Calculated properties

Compound	Symmetry	Functional	Remark	Static dielectric constant	experiment
Li2MoO4	R-3	HSEsol	-	5.3	static permittivity = 5.61 (rhombohedral R-3, ceramic, microwave frequency, cold sintered, 95.7% dense)
wurtzite ZnO	P63mc	r²SCAN+rVV10	-	8.9	static permittivity = 8.5 (wurtzite, 298 K)
neodymium aluminum oxide perovskite	#167	revPBE	-	29.8	static permittivity = 22.5 (approximate)
KTA	#33	BLYP	-	18.6	static permittivity = 18
Be₃Al₂Si₆O₁₈ beryl	-	DFT-HSE06	-	5.2	static permittivity = 6.31 (beryl, at about 100 Hz, electrostatic force method)
Ba₃V₄O₁₃	#15	r²SCAN+D3	-	9.6	static permittivity = 9.6 (polycrystal, microwave dielectric measurement)
Gd-211 (Gd-211)	-	RPBE	-	29.4	static permittivity = 16 (at 11.05 GHz)
B1 magnesium monosulfide	-	PBE0	-	15.1	static permittivity = 11 (rock salt)
barium magnesium tetrafluoride	#36	r²SCAN+D3	-	10.1	BaMgF4 (Cmc21): static permittivity = 10 (film)
YAG (Y3Al5O12)	Ia-3d	RPBE	-	13.4	static permittivity = 10.6 (garnet, single crystal, microwave frequency)
B1 lithium chloride	-	HSEsol	-	11.6	static permittivity = 11.95 (tabulated)
Mn₄Nb₂O₉	#165	r²SCAN+rVV10, with HSE06's ε∞	-	18.2	static permittivity = 16 (at microwave frequency)
Bi₄O₃(BO₃)₂	#14	DFT-PBE	-	53.5	-
magnesium ditantalate	#136	DFT-r2SCAN	-	31.3	static permittivity = 28 (powder, microwave dielectric measurement)
barium zinc fluoride	#36	HSE06+D3	-	12.0	-
baryte (barium sulphate)	-	r²SCAN+D4	-	10.5	static permittivity = 7.65 (barite, single crystal, principal axis 1)
erbium ferrite orthoferrite	-	B3LYP	-	31.2	-
scheelite SrWO4	I41/a	BLYP	-	9.6	static permittivity = 7.9 (ceramic, microwave frequency)
CaSnSiO5	C2/c	r²SCAN0	-	16.0	static permittivity = 11.4 (polycrystal, microwave dielectric measurement)
nickelous oxide	#225	revPBE+D3	D3 may have made this false	25.7	static permittivity = 11.9 (single crystal, 298 K, dielectric measurement)
silver orthomolybdate	#227	r²SCAN+D3	D3 may have made this false	9.5	static permittivity = 8.1 (polycrystal, microwave permittivity)
zincospiroffite (Zn₂Te₃O₈)	-	r²SCAN+D4	-	16.8	static permittivity = 16.2 (monoclinic, ceramic, microwave)
olivine-type lithium magnesium orthophosphate	-	RPBE	-	9.0	static permittivity = 6.4 (ceramic, sintered at 950 °C)
scheelite-type NaIO4	I41/a	PBE0	-	8.4	static permittivity = 6.3 (scheelite structure, polycrystal, 298 K)
herzenbergite (stannous sulfide)	-	DFT-r2SCAN	-	23.1	static permittivity = 32 (orthorhombic, distorted NaCl)
BaGa₂Ge₂O₈	#14	revPBE	-	8.4	static permittivity = 7 (P21/a, ceramic, at ~13 GHz, 98% dense)
aluminium arsenide	-	PBE0	-	10.0	static permittivity = 10.1 (zincblende, 300 K)
antifluorite Mg2Ge	Fm-3m	r²SCAN+D3	-	18.9	static permittivity = 21.7
calciotantite (CaTa₄O₁₁)	-	DFT-PBE	-	45.4	static permittivity = 30 (in the basal plane, LCR meter)
orthorhombic copper metagermanate	#51	HSEsol	-	6.5	-
monoclinic zinc tungsten oxide	-	HSE06+D3	-	17.0	static permittivity = 15 (microwave permittivity)
kyawthuite (bismuth antimonate)	#15	DFT-r2SCAN	-	19.8	static permittivity = 20.1 (powder, dielectric measurement at 1 MHz)